Calculated properties

Calculations on chalcopyrite CdSiAs2 with PET-OMAD-S (machine-learned potential) yield a volume of 23.7 Å³/atom. Calculations on RbZnSeH [R-3m] with DFT (r2SCAN) yield a volume of 23.2 Å³/atom. With hybrid DFT (HSE06), we obtain for TiWInC [P63mc] a volume of 14.4 Å³/atom. Calculations on C6H5N3OS [P21] with PET-MAD-S 1.6+D3(BJ) (machine-learned potential) yield a volume of 10.3 Å³/atom. As measured, it has a volume of 10.86 Å³/atom (diffraction). With DFT (PBEsol), we obtain for Ca2TeF2 [P-3m1] (-1.5% biaxial strain in the (11-20) plane) a volume of 20.0 Å³/atom. Calculations on TiMnO3 [R3c] with DFT (r2SCAN) yield a volume of 10.7 Å³/atom. In the lab, TiMnO3 (R-3) shows a volume of 10.89 Å³/atom (diffraction). With PET-OMAD-S (machine-learned potential), we obtain for LiF2H [R-3m] (under biaxial strain of +1.5% in the (11-20) plane) a volume of 8.6 Å³/atom. With DFT (PBEsol), we obtain for Ag2CdSiS3Te [P1] a volume of 23.5 Å³/atom. With SevenNet-0 (machine-learned potential), we obtain for BaCu2O2 [I41/amd] (-1% strain applied along the [100] axis) a volume of 16.9 Å³/atom. Experimentally, unstrained BaCu2O2 (I41/amd) has a volume of 16.48 Å³/atom (diffraction). With DFT (r2SCAN), we obtain for HgZn3S4 [P3m1] (-2% biaxial strain in the (0001) plane) a volume of 20.5 Å³/atom. With WC, we obtain for SnB2O3F2 [P31m] a volume of 10.3 Å³/atom. With rVV10, we obtain for C4H4O2 [P21] (at 2 GPa) a volume of 8.8 Å³/atom. Measurements on C4H4O2 (P21) at ambient pressure find a volume of 10.63 Å³/atom (190 K, diffraction). With DFT (PBEsol), we obtain for TaAg5Zn4 [P4/mmm] a volume of 15.5 Å³/atom. With DFT (r2SCAN), we obtain for YRu [Pm-3m] (-2.25% strain applied along the [111] axis) a volume of 19.4 Å³/atom. Calculations on ScNi2Pt2Au [Imm2] (under biaxial strain of +1.6% in the (001) plane) with DFT (r2SCAN) yield a volume of 15.2 Å³/atom. With rev-vdW-DF2, we obtain for HfTaTeSSe2 [C2/m] (under biaxial strain of +1.6% in the (010) plane) a volume of 24.8 Å³/atom. With DFT (PBEsol), we obtain for Zn2In2GaGe [P1] (under biaxial strain of -0.8% in the (001) plane) a volume of 19.3 Å³/atom. Calculations on Ti3NbSiC2 [Cmcm] with DFT (PBEsol) yield a volume of 12.6 Å³/atom. Calculations on WIrCo2 [Cmcm] (under biaxial strain of +1.6% in the (010) plane) with DFT (PBEsol) yield a volume of 12.5 Å³/atom. Calculations on V2ZrPd4Ge2Si2 [Immm] with PET-OMat-S (machine-learned potential) yield a volume of 15.6 Å³/atom. With PET-OMat-S+D3(BJ) (machine-learned potential), we obtain for Hg6S5Te [C2] a volume of 27.3 Å³/atom. Calculations on Nb8Co3Cu [C222] with DFT (PBEsol) yield a volume of 15.2 Å³/atom. Calculations on VTiSi4 [F222] (under biaxial strain of -1.5% in the (001) plane) with MACE-MPA-0 (machine-learned potential) yield a volume of 12.9 Å³/atom. Calculations on Pd4CdAg2 [Immm] with SevenNet-0 (machine-learned potential) yield a volume of 16.8 Å³/atom. Calculations on FeSn2C6P6 [P-31m] with r2SCAN+rVV10 yield a volume of 21.0 Å³/atom. Calculations on Sc3SbIn2F14 [Imm2] (at 20 GPa) with CHGNet 0.3.0 (machine-learned potential) yield a volume of 12.7 Å³/atom. Calculations on ordered Hf1.5Ti0.5Ir3 [Amm2] with DFT (PBEsol) yield a volume of 16.2 Å³/atom. Calculations on La7YO12 [Pm] (under biaxial strain of +1.6% in the (001) plane) with DFT (r2SCAN) yield a volume of 15.8 Å³/atom. With AM05, we obtain for B2 CaO (at 2 GPa) a volume of 12.0 Å³/atom. As measured, CaO (Fm-3m) at ambient pressure has a volume of 13.97 Å³/atom (293 K, diffraction). With DFT (PBEsol), we obtain for ordered SnS0.2Se0.6Te0.2 [I4mm] (-1% strain applied along the [001] axis) a volume of 26.7 Å³/atom. Calculations on Fe3B [I-42m] (under biaxial strain of +1.5% in the (001) plane) with DFT (PBEsol) yield a volume of 9.4 Å³/atom. Calculations on CsAgCdS2 [I-4m2] with hybrid DFT (HSE06) yield a volume of 27.2 Å³/atom.